At the DFT-PBEsol level, Hf₂ZrTiSe₈ in P4̄2m shows a minimum optical phonon frequency ω_min at the Γ point (imaginary modes negative) of -40.81 cm⁻¹. At the TPSS level, Nb₂W₂Mo in Cm ((001) biaxial strain, ε = +1.5%) shows a density of states within about 0.2 eV of the Fermi energy of 0.520 states/eV per atom. According to DFT-PBE, ZrMo₂O₈ (zirconium molybdate) in C2/c ((010) biaxial strain, ε = +1.5%) (remark: doubtful) has a mh* (harmonic average over directions) of 2.040 m_0. According to MACE-MPA-0+D3(BJ) (machine-learned potential), ScPb₂BiO₆ in Imm2 has a minimum optical phonon frequency ω_min at the Γ point (imaginary modes negative) of -107.9 cm⁻¹. At the PET-OMat-S+D3(BJ) (machine-learned potential) level, ZnCdBi₄O₁₂ in Pm ((100) biaxial strain, ε = +0.8%) shows a volume of 14.3 Å³/atom. According to WC, BiFeO₃ (bismuth ferrite) in R3c (remark: not the ground state) has a density of states within about 0.2 eV of the Fermi energy of 0.572 states/eV per atom, a spin polarization near EF of -48.17 % and a largest single-site spin moment (m_max) of 2.836 μB. Experimentally, it has an ordered moment of 3.8 μB (for Fe, approximate). At the DFT-PBEsol level, Fe2CoPd in Pmmm (-1.5% biaxial strain in the (010) plane) shows a volume of 12.1 Å³/atom. At the CHGNet 0.3.0 (machine-learned potential) level, InGaAlN3 in Cmc21 (+1.5% biaxial strain in the (010) plane, other dimensions held) shows an elastic strain energy of 5.784 meV per atom and a direction-averaged in-plane stress σip (positive for tension) of 4.806 GPa. At the DFT-HSE06 level, Zn2SSe in P3m1 shows a calculated Eg^dir of 2.623 eV. According to HSE06@PBE, CdMgSTe in R3m (+3% biaxial strain in (101̄0), no Poisson relaxation) has a calculated E_gap of 1.21 eV. At the DFT-r2SCAN level, Cs2LiLuCl6 in R-3m shows a formation energy per atom of -2.43 eV/atom. At the DFT-PBEsol level, A15 triniobium tin in Pm3̄n shows a volume of 18.2 Å³/atom. Measurements on Nb3Sn (Pm-3n) find a volume of 18.33 Å³/atom (diffraction). According to DFT-PBEsol, Eu₂SrP₂O₈ in R3̄m has a formation energy per atom of -2.96 eV/atom. At the PW91 level, zinc-blende gallium phosphide in F4̄3m (uniaxial strain ∥ [110]: -1%) shows a mh* (harmonic average over directions) of 0.230 m_0. In experiments on unstrained GaP (F-43m), the hole mass is 0.6 m_e (single value). At the DFT-PBEsol level, Ga₄Sb₃N in P4̄3m shows a minimum optical phonon frequency ω_min at the Γ point (imaginary modes negative) of 42.44 cm⁻¹. According to r²SCAN+rVV10, TlI (thallium(I) iodide) in F4̄3m has a density of 4.628 g/cm³, a mean NN distance of 3.380 Å, a lattice constant a of 7.805 Å and a shortest Tl nearest-neighbor distance of 3.380 Å. As measured, TlI (yellow rhombic, Cmcm) has a density of 7.1 g/cm³.